| Crystal | Space group | Case | Theory | Remark | Result | measured |
|---|---|---|---|---|---|---|
| PdSe2 | P21/c | Pt substituting for Pd, 1 in 12 | HSE06 hybrid DFT | - | calculated width of the largest electronic gap close to EF 0.698 eV; calculated HOMO-LUMO gap 0.698 eV | undoped PdSe2 (layered pentagonal, Pbca): band gap 0.5 eV (optical transmission and reflection) |
| C₃HfTa₃ | #160 | substitutional W on the Ta site (W_Ta) (site 3 of 3), 1-in-12 replacement | HSE06 hybrid DFT | - | DOS within ~0.4 eV of EF 0.289 states/eV per atom | - |
| MgZnO2 | Pmma | Hg substituting for Zn (site 1 of 2), 1 in 8 | B3PW91 | - | calculated width of the largest electronic gap close to EF 3.481 eV; calculated HOMO-LUMO gap 3.481 eV | MgZnO2 (alloy, P63mc): band gap 4.5 eV (film) |
| Br₃Ca₃Sb | #221 | neutral Sb self-interstitial (Sbᵢ), 28-atom host supercell | DD-RSH-CAM | - | calculated width of the largest electronic gap close to EF 1.524 eV; calculated HOMO-LUMO gap 0.799 eV; total spin moment ms of the cell 1 μ_B; maximum local spin moment 0.290 μ_B | - |
| C₄OZr₈ | #115 | neutral O self-interstitial (Oᵢ), 26-site supercell, all Δμ = 0 relative to the elemental phases | SevenNet-l3i5 (machine-learned potential) | - | E_f -4.69 eV | - |
| Mn2IrN | P-6m2 | - | DFT (PBEsol) | - | V/N 9.9 Å^3/atom | - |
| (110) Ag₂Au₃ surface | #139 | 6.1 Å thick film | r2SCAN+SOC | - | calculated bandgap 0.00 eV | - |
| InPt₆W | #123 | substitutional Ga on the In site (Ga_In), 1-in-4 replacement | DFT (PBEsol) | - | substitutional energy -0.10 eV | - |
| SrCaMg4Ag2 | Pmm2 | - | r2SCAN meta-GGA | - | formation energy per atom -0.15 eV atom⁻¹ | - |
| NbSeSi | #129 | substitutional Ga on the Si site (Ga_Si), 1-in-8 replacement | DFT-LDA | - | DOS within ~0.4 eV of EF 0.445 states/eV per atom | - |
| HfPt₈ | #139 | neutral O interstitial (Oᵢ), platinum-rich, 27 atoms/cell | DFT (PBEsol) | doubtful | E_f 1.71 eV | - |
| ordered CdSe₀.₅Te₀.₅ | #26 | - | BLYP | doubtful: it includes the strain energy of another functional's geometry | formation energy per atom -0.57 eV atom⁻¹ | - |
| ordered Hf₀.₅Ti₀.₅WO₄ | #44 | neutral O vacancy (V_O) (site 1 of 4), 36-atom host supercell | HSE06 hybrid DFT | - | DOS within ~0.4 eV of EF 0.159 states/eV per atom | - |
| Ag₄Au₄Ga₂Sb | #12 | - | DFT-LDA | doubtful: the cell and its end members may not have kept one structure | Au₈Ga₂Sb–Ag₈Ga₂Sb mixing energy (C2/m endmembers as reference) -28.81 meV per atom | - |
| ordered BeZnTe₁.₅Se₀.₅ | #6 | - | DFT (PBEsol) | - | static dielectric constant ε0 9.8 | - |
| AsIn₅NP₂Sb | #6 | - | r2SCAN meta-GGA | doubtful: it includes the strain energy of another functional's geometry | In₅NAs₃Sb–In₅NP₃Sb mixing energy (R3m endmembers as reference) 2.152 meV per atom | - |
| Mg2Pt3Al | Cmmm | (010) surface, 18.5 Å film | r2SCAN meta-GGA | - | average nearest-neighbour interatomic distance 2.651 Å; slab thickness between the outermost nuclei 16.96 Å; shortest interatomic contact 2.539 Å | - |
| Al₂CoS₄ | #141 | substitutional Ge on the Al site (Ge_Al), 1-in-8 replacement | DFT-LDA | not the ground state | total spin moment ms of the cell 11 μ_B; maximum local spin moment 2.031 μ_B | - |
| ordered TaWS₀.₅Se₃.₅ | #156 | neutral W vacancy (V_W) (next to 6 Se), 48-atom host supercell | rVV10 | - | DOS within ~0.4 eV of EF 0.540 states/eV per atom | - |
| Sb₂Sr | #11 | - | DFT (PBEsol) | - | formation energy per atom -0.70 eV atom⁻¹ | - |
| CrRh₇ | #225 | neutral Cr vacancy (V_Cr), 32-atom host supercell | HSEsol | doubtful | total spin moment ms of the cell 6.008 μ_B | - |
| YRh3Cu2 | P6/mmm | Hf substituting for Y, 1 in 6 | DFT (PBEsol) | doubtful: the cell's symmetry or starting geometry may have kept it from a lower structure | substitutional energy 1.33 eV | - |
| Au₂Mg₄Sn | #166 | substitutional Pb on the Sn site (Pb_Sn), 1-in-4 replacement | HSE06 hybrid DFT | - | DOS within ~0.4 eV of EF 0.294 states/eV per atom | - |
| (110) AgO₈Pd₄ surface | #12 | 15.6 Å thick film | DFT (PBEsol) | - | surface formation energy 0.90 J/m2 | - |